r²SCAN predicts that cubic GeSe has a Hill-averaged shear modulus GH of 43.81 GPa, an E_VRH of 105.8 GPa, an elastic stiffness constant C11 of 171.1 GPa, an elastic stiffness constant C12 of 5.02 GPa, an elastic stiffness constant C44 of 27.71 GPa and a VRH Poisson's ratio of 0.208. SevenNet-0 (machine-learned potential) gives monoclinic YScAl2N4 (P2/m) (biaxial ε∥ = -1.5%, (001) plane) an energy difference ΔE with respect to the unstrained lattice of 6.619 meV per atom and a mean biaxial stress (tension positive) of -6.603 GPa. PBEsol gives orthorhombic HfZr2TiO8 (Amm2) a cell volume per atom of 11 Å³/atom. HSE06@PBE gives Pb2AlTaO6 (P4/mmm) a theoretical energy gap of 2.9 eV. Tersoff (force field) predicts that Si5C3 (P-43m) (-1.5% biaxial strain in the (001) plane) has a cell volume per atom of 12 Å³/atom. MACE-MPA-0 (machine-learned potential) gives cubic SrTi2SnO6 (Fm-3m) a Hill-averaged shear modulus GH of 96.63 GPa, an E_VRH of 246.5 GPa, an elastic stiffness constant C11 of 311.1 GPa, an elastic stiffness constant C12 of 119.0 GPa and an elastic stiffness constant C44 of 97.05 GPa. PBEsol predicts that tetragonal SrFeNO2 (P4/mmm) (under 5 GPa) has an a of 3.887 Å, a unit cell dimension c of 3.527 Å, a D_calc of 5.905 g/cc, an average nearest-neighbor distance of 2.008 Å, a minimum first-shell distance around O of 1.943 Å and a distance from oxygen to the furthest atom in its first coordination sphere of 1.943 Å. PET-MAD-S 1.6 (machine-learned potential) gives trigonal TiNbAlC (P-3m1) (biaxial ε∥ = +0.75%, (0001) plane) an energy difference ΔE with respect to the unstrained lattice of 1.470 meV per atom and a mean biaxial stress (tension positive) of 2.189 GPa. optB88-vdW predicts that VW2NbS8 (Pmm2) (+1.6% biaxial strain in the (010) plane) has a total magnetic moment per atom of 0.1 Bohr magnetons per atom. optB88-vdW predicts that B2 ScAg (Pm-3m) has a cell volume per atom of 20 Å³/atom. As measured, ScAg (Pm-3m) has a volume of 19.86 Å³/atom (diffraction). r²SCAN predicts that ZrGe2SiTe8 (C2/m) has a density of states within about 0.4 eV of the Fermi energy of 0.524 states/eV per atom. PBE gives monoclinic Fe2GaSb (P21) an a of 4.862 Å, a b-axis lattice constant of 4.927 Å, a unit cell dimension c of 4.893 Å, a D_calc of 8.591 g/cc, an average nearest-neighbor distance of 2.497 Å and a β angle of the conventional unit cell of 90.50 °. PBEsol predicts that orthorhombic BaSrZr2O6 (Pmm2) (+3% strain along the [001] axis, no transverse cell relaxation) has an effective mass of electrons of 0.61 m_e. PBE gives TiVO3 (R-3) (+1% biaxial strain in the (0001) plane) (remark: not the ground state) a cell volume per atom of 10 Å³/atom. PBE+U gives BaFe2O4 (Cm) a total magnetic moment per atom of 0.0 Bohr magnetons per atom. r²SCAN gives ThCr2Si2-type BaRu2As2 (I4/mmm) a density of states within about 0.2 eV of the Fermi energy of 0.328 states/eV per atom. PBEsol gives L10 NiFe (under 15 GPa) a lowest q = 0 optical phonon frequency ν_opt (minus sign if imaginary) of 235.3 1/cm. SevenNet-0+D3(BJ) (machine-learned potential) predicts that rhombohedral Lu4Ti3O12 (R-3) has a Hill-averaged shear modulus GH of 86.07 GPa, an E_VRH of 218.1 GPa, an elastic stiffness constant C11 of 347.9 GPa, an elastic stiffness constant C12 of 171.3 GPa, an elastic stiffness constant C13 of 103.0 GPa and an elastic stiffness constant C33 of 142.5 GPa. PET-OMat-S (machine-learned potential) gives hexagonal MgS (P63mc) (biaxial ε∥ = -2%, (0001) plane) an energy difference ΔE with respect to the unstrained lattice of 5.862 meV per atom and a mean biaxial stress (tension positive) of -2.055 GPa. PET-OMAD-S (machine-learned potential) predicts that Ga4Sb3P (P-43m) has a lowest q = 0 optical phonon frequency ν_opt (minus sign if imaginary) of 56.66 1/cm. MACE-MPA-0 (machine-learned potential) gives rhombohedral IrCoSi4 (R-3m) a formation energy from the elements of -0.5 eV per atom. HSE06 gives orthorhombic SnSiO4 (Cmmm) (biaxial ε∥ = -1%, (001) plane) a theoretical energy gap of 4.2 eV. optB88-vdW gives hexagonal TaWSe4 (P-6m2) a density of states within about 0.2 eV of the Fermi energy of 0.435 states/eV per atom. PET-OMat-S (machine-learned potential) gives orthorhombic Ge3Si5 (Pmm2) a formation energy from the elements of 0.0 eV per atom. PBE+D3(BJ) gives monoclinic VPt2Te6 (C2/m) a cell volume per atom of 25 Å³/atom. rigid-ion Morse (force field) gives cubic TiSiO4 (F-43m) a lowest q = 0 optical phonon frequency ν_opt (minus sign if imaginary) of 80.54 1/cm. PBEsol predicts that trigonal TiSiC2 (P3m1) has a static relative permittivity of 20. PBEsol predicts that rhombohedral Fe2SbBr (R-3m) has a formation energy from the elements of 0.4 eV per atom. PBE gives Ru5Pt3 (Pmm2) (+1% uniaxial strain along [100]) a cell volume per atom of 15 Å³/atom. SevenNet-l3i5 (machine-learned potential) predicts that hexagonal Mn2NAs (P-6m2) (remark: without LO-TO splitting) has an ω_max(Γ) of 582 1/cm. LDA predicts that rhombohedral TiGaO3 (R3c) has a formation energy from the elements of -2.7 eV per atom. PET-OMat-S (machine-learned potential) gives rhombohedral RuCo3GeSi3 (R3) (ε_[11-20] = +0.8%, uniaxial) a cell volume per atom of 12 Å³/atom.